{"formula": "LiMgN (110) surface", "sg": "F-43m, cubic", "case": "film thickness 5.3 Å", "experiment": "bulk LiMgN (alloy, Fm-3m): band gap = 3.3 eV", "xc": "DFT-HSE06", "computed bandgap [eV]": 1.69}
{"formula": "Ta2ReS5Se", "sg": "Cm, monoclinic", "xc": "DFT (LDA)", "remark": "doubtful: it includes the strain energy of another functional's geometry", "formation energy per atom [eV/atom]": -1.14}
{"formula": "In5N3As2", "sg": "R-3m, rhombohedral", "case": "P-for-N substitution (site 1 of 2), doped with 16.7% phosphorus", "xc": "SG4", "D(E) averaged from about 0.4 eV below to about 0.4 eV above E_F [states/eV per atom]": 0.290}
{"formula": "Pb6Se5Te", "sg": "Pmmm, orthorhombic", "case": "As-for-Se substitution (site 2 of 3), 1/20 substitution", "xc": "DFT-PBEsol", "computed HOMO-LUMO gap [eV]": 0.000}
{"formula": "PdNi", "sg": "P3m1, trigonal", "xc": "DFT-PBEsol", "minimum optical phonon frequency ω_min at the Γ point (imaginary modes negative) [cm^-1]": 72.39}
{"formula": "Pt5S2Se6Te2", "sg": "P1, triclinic", "case": "Sb-for-Te substitution (site 1 of 2), 1/4 substitution", "xc": "rev-vdW-DF2", "remark": "doubtful: it includes the strain energy of another functional's geometry", "substitution energy [eV]": 0.27}
{"formula": "Ti2SnN", "sg": "P6_3/mmc, hexagonal", "case": "neutral vacant Ti site, 32-atom supercell, referenced to the pure elements", "xc": "DFT-HSE06", "remark": "doubtful: it includes the strain energy of another functional's geometry", "energy of formation [eV]": 2.06}
{"formula": "Ir2Ni5Pt7Ag2", "sg": "I-42m, tetragonal", "xc": "DFT-r2SCAN", "remark": "doubtful", "atomic volume [Å³/atom]": 14.1}
{"formula": "RuNiSi", "sg": "P3m1", "case": "Pt substituting for Ru (next to 5 Ni, 3 Ru and 6 Si), 8.33% Pt", "xc": "r2SCAN+rVV10", "D(E) averaged from about 0.4 eV below to about 0.4 eV above E_F [states/eV per atom]": 0.556}
{"formula": "BaSr3O4", "sg": "Pm-3m, cubic", "case": "S-for-O substitution (next to 6 Sr), 1/16 substitution", "xc": "r2SCAN+D4", "substitution energy [eV]": 1.65}
{"formula": "V2Pd5 (001) surface", "sg": "C2/c, monoclinic", "case": "film thickness 3.5 Å", "xc": "DFT-r2SCAN", "magnetic moment [μB/atom]": 0.69}
{"formula": "Sn2Ge2SSe7", "sg": "Pm, monoclinic", "xc": "HSE06+D3(BJ)", "computed widest band gap in the vicinity of the Fermi level [eV]": 0.765, "computed HOMO-LUMO gap [eV]": 0.765}
{"formula": "Ga4Si2TeSe", "sg": "I-4, tetragonal", "xc": "DFT-PBEsol", "harmonic mean of the directional hole effective masses [m_0]": 0.132, "VRH shear modulus G [GPa]": 32.20, "VRH-averaged elastic modulus E [GPa]": 81.87, "maximum zone-centre phonon frequency ω_max of the modelled cell [cm^-1]": 407.6, "enthalpy of mixing ΔH_mix from the I-42d end members Ga2SiTe and Ga2SiSe [meV/atom]": 7.655, "Poisson's ratio (Voigt–Reuss–Hill average)": 0.271}
{"formula": "CeRuSn (010) surface", "sg": "C2/m, monoclinic", "case": "film thickness 9.5 Å", "xc": "DFT-r2SCAN", "specific surface energy [J m⁻²]": 1.20}
{"formula": "Hf2Te3", "sg": "R-3", "case": "(11-20) surface, 10.3 Å film", "xc": "DFT-HSE06", "computed bandgap [eV]": 0.00}
{"formula": "Na2CdSiSe4", "sg": "I-4, tetragonal", "xc": "PET-MAD-S 1.6 (machine-learned potential)", "compression modulus [GPa]": 27}